First-principles data

- CdZnSe2 in R3m, -1% biaxial strain in the (0001) plane: DFT-HSE06 computed min. direct gap 1.685 eV, elastic strain energy 1.887 meV/atom, mean in-plane stress (negative in compression) -1.022 GPa; vs expt.: unstrained CdZnSe2 (alloy, F-43m): band gap = 2.1 eV (experimental value quoted from Adachi's 2009 compilation)
- MoWS2Se2 in Cm: r2SCAN+rVV10 length of lattice vector a 12.94 Å, lattice constant b 3.240 Å, cell length c 5.597 Å, theoretical density 7.159 g/cm3, mean NN distance 2.442 Å, lattice parameter β (conventional cell) 97.05 deg
- AuCuGa2Se4 in I-42m: DFT-r2SCAN maximum zone-centre phonon frequency ω_max of the modelled cell 252.9 cm⁻¹
- TaNbCu3Al3 in P4mm: AM05 N(E) within ~0.2 eV of EF 0.509 states/eV per atom
- SrNiCu2 in R3m: RPA@r2SCAN formation energy per atom -0.04 eV/atom
- BaSrAg in I4mm: WC N(E) within ~0.2 eV of EF 1.116 states/eV per atom
- MgIn2SeS2Te in P1: DFT (LDA) mh* (harmonic average over directions) 0.331 mₑ
- YSc5N6 in P-3m1: DFT (LDA) formation energy per atom -2.25 eV/atom
- Ga3AlP2Bi2 in Amm2: DFT-PBEsol bulk modulus K 57 GPa
- CuAgHgSnS4 in I-4, (001) in-plane biaxial strain of +1.5%: DFT-PBEsol elastic strain energy 1.707 meV/atom, mean in-plane stress (negative in compression) 0.823 GPa
- Zr2PdCu3Al2 in P3m1: DFT-PBEsol N(E) within ~0.2 eV of EF 0.412 states/eV per atom, isotropic shear modulus μ (Hill approximation) 67.99 GPa, Hill-averaged Young's modulus 176.3 GPa, elastic constant C11 239.0 GPa, elastic constant C12 102.9 GPa, elastic constant C13 90.63 GPa
- VMoP2 in Imm2: PET-MAD-S 1.6 (machine-learned potential) average volume per atom 13.8 Å³/atom
- NbNi8 in I4/mmm: DFT-PBEsol bulk modulus K 231 GPa
- Sc4TiO4 in I4/m: MACE-MPA-0 (machine-learned potential) bulk modulus K 153 GPa
- K2CdSiTe4 in I-42m, sheared by +3.6% between the [110] and [001] axes: DFT-r2SCAN mean NN distance 2.838 Å, minimum first-shell distance around Cd 2.869 Å, distance from cadmium to the furthest atom in its first coordination sphere 2.875 Å
- CdHg2ZnTe4 in Cm: rMS-RPBEl (remark: doubtful: it includes the strain energy of another functional's geometry) formation energy per atom -0.32 eV/atom